DFT results

compound & symmetry & expt. & functional & result \\
\hline
L10 PdAg & P4/mmm & - & GGA-PBEsol & density 11.47 g/cm³; mean distance to the nearest neighbour 2.784 Å; lattice constant a 2.784 Å; lattice constant c 4.001 Å; mean distance from the Ag site to its 12 nearest neighbours 2.799 Å \\
trigonal CsAu3S2 & P-3m1 & volume 28.11 Å³/atom (diffraction) & PET-OMAD-S (machine-learned potential) & volume 29 Å³ per atom \\
aurostibite (gold diantimonide) & - & - & GGA-PBEsol & bulk modulus 87 GPa \\
zinc-blende cadmium(II) sulfide & F-43m & - & GGA-PBEsol & energy relative to the wurtzite structure 1.47 meV/atom \\